Computed values

* KLiTiO<sub>3</sub> (C2/c): r²SCAN volume 12.5 Å³/atom
* La2ZrSe5 (Pnma): r2SCAN+rVV10 volume 24.8 Å³/atom
* Sc<sub>3</sub>Sb<sub>2</sub>S (P-3m1): r²SCAN volume 22.7 Å³/atom
* Ca12Fe4Al4Zr7TiSi4O48 (P1): r2SCAN+U volume 12.2 Å³/atom
* Y<sub>2</sub>OS<sub>2</sub> (P2<sub>1</sub>/c): r²SCAN volume 19.3 Å³/atom; vs lab value: volume 19.20 Å³/atom (293 K, diffraction)
* Ho<sub>5</sub>AsTe<sub>5</sub> (C2/m): r2SCAN+rVV10 volume 29.5 Å³/atom
* LuPd2Cu (Pnma): r²SCAN volume 16.7 Å³/atom
* AgCdAlTe<sub>3</sub> (Cm): r²SCAN volume 32.2 Å³/atom
* LiAu3Ga3 (R3m): r²SCAN volume 17.4 Å³/atom
* BiGaSe<sub>3</sub> (Ama2): HSE06+D3 volume 27.4 Å³/atom
* Sr<sub>2</sub>NbO<sub>3</sub>N (Cmcm): r²SCAN volume 14.8 Å³/atom
* MgAl<sub>2</sub>O<sub>4</sub> spinel: r2SCAN+U volume 9.4 Å³/atom; vs lab value: volume 9.45 Å³/atom (diffraction)
* Hf<sub>2</sub>Al<sub>3</sub> (Fdd2): GGA-PBEsol volume 17.7 Å³/atom
* Cu<sub>8</sub>Be<sub>15</sub>PdGa<sub>8</sub>Te<sub>32</sub> (P-4): HSEsol volume 24.5 Å³/atom
* AlThSbO<sub>6</sub> (P312): HSE volume 12.5 Å³/atom
* Hg<sub>2</sub>SnSiP<sub>4</sub> (I-4): r2SCANh volume 23.1 Å³/atom
* SrZr<sub>3</sub>O (Cmcm): r²SCAN volume 24.3 Å³/atom
* La<sub>3</sub>Si (Pnma): GGA-PBEsol volume 29.6 Å³/atom
* MnFe4Al3 (P4/mmm): r²SCAN volume 12.8 Å³/atom
* inverse perovskite Ba3PbO (Pm-3m): r²SCAN volume 33.1 Å³/atom; vs lab value: volume 32.54 Å³/atom (diffraction)
* TlNi<sub>2</sub>Se<sub>2</sub> (I4/mmm): r²SCAN volume 20.2 Å³/atom; vs lab value: volume 20.04 Å³/atom (diffraction)
* Ta11GaSi24 (C2): r²SCAN volume 14.4 Å³/atom
* HoPdIn (P-62m): r²SCAN volume 21.4 Å³/atom
* MnPt4 (I4/m): r²SCAN volume 15.1 Å³/atom